Simulation summary

r2SCAN meta-GGA gives FeZrF$_{6}$ (space group C2/m, no. 12) an average volume per atom of 16.1 A^3/atom.
r2SCAN+rVV10 predicts that Rb3As7 (space group R3m) has an average volume per atom of 36.5 A^3/atom. As measured, Rb3As7 (P21/c) has a volume of 33.38 Å³/atom (diffraction).